Task: estimate the PET-OMAD-S+D3(BJ) (machine-learned potential) result for monoclinic AlGa4AsP2Sb2 (Cm).
Answer: ΔE_f -0.21 eV/atom

Task: estimate the PET-OMat-S (machine-learned potential) result for monoclinic ZnYSiN3 (Cc).
Answer: cell volume per atom 12.6 Å³/atom

Task: estimate the DFT-PBE result for the (100) facet of orthorhombic SnCuAg2 (Pmn21) (7.1 Å film).
Answer: work function Φ 4.40 eV

Q: What does DFT-PBE give for V_As^0 in orthorhombic RuAsP (Pmn21) (24-atom cell, from the pure elements) (remark: doubtful: it includes the strain energy of another functional's geometry)?
A: The energy of formation is 2.60 eV.

When ZrN (Fm-3m) is measured, a = 4.56 Å (NaCl type) and the density is 7.32 g/cm³ (cubic, 293 K).
Q: What does DFT-PBEsol give for rock salt zirconium nitride?
A: The cell parameter a is 4.552 Å, the density is 7.410 g/cm^3, the mean distance to the closest neighbouring atom is 2.276 Å and the N–neighbour distance averaged over the 6 closest atoms is 2.276 Å.

Q: What does hybrid DFT (HSE06) give for C substituting for N (site 3 of 3) in InGa3Al2N6 (P-4m2) (16.7% C) (remark: doubtful)?
A: The calculated largest gap near E_F is 0.827 eV, the total spin magnetic moment of the cell is 0.200 μ_B and the largest single-site spin moment (m_max) is 0.064 μ_B.

Task: estimate the DFT-PBE result for the (100) facet of tetragonal Li2Ca (I4/mmm) (5.7 Å film) (remark: doubtful: it includes the strain energy of another functional's geometry).
Answer: γ_surf 0.52 J m-2

Q: What does DFT (LDA) give for a (110)-oriented film of ZnCu (about 8 Å thick, with Ni for the outermost Cu)?
A: The work function Φ is 4.90 eV.

Measurements on undoped ZrLi2TeO6 (R3) find a band gap of 4.08 eV.
Q: What does DFT (r2SCAN) give for Hg_Li (site 2 of 2) in rhombohedral ZrLi2TeO6 (R3) (1 in 8)?
A: The calculated largest gap near E_F is 3.268 eV and the calculated E_gap (HOMO-LUMO) is 0.000 eV.

Task: estimate the DFT-PBE result for the (11-20) facet of rhombohedral Y4LaN5 (R-3m) (5.3 Å film).
Answer: calculated VBM–CBM gap 0.00 eV

Task: estimate the DFT-PBEsol result for the (110) facet of cubic AuLa (Pm-3m) (5.3 Å film).
Answer: mean distance to the closest neighbouring atom 2.996 Å, film thickness t from the outermost nuclear positions 2.821 Å and shortest interatomic distance d_min 2.996 Å

Q: What does DFT-PBE give for the (100) facet of tetragonal MoCaS2Cl (I-4m2) (5.7 Å film)?
A: The work function Φ is 4.30 eV.

Q: What does SCAN give for tetragonal AgLi (I41/amd) (remark: doubtful: it includes the strain energy of another functional's geometry)?
A: The ΔE_f is -0.18 eV/atom.

Task: estimate the WC result for tetragonal InTlAg2I4 (I422).
Answer: average electron effective mass 0.38 m₀

Task: estimate the rigid-ion Morse (force field) result for the (0001) facet of geikielite (magnesium titanate) (R-3) (13.9 Å film).
Answer: γ_surf 1.09 J m-2

Task: estimate the DFT-PBE result for Sb_Sn (next to 3 Si and 1 Sn) in triclinic Sn2Ge3Si3 (P1) (1 in 8) (remark: doubtful).
Answer: ΔE_sub 0.40 eV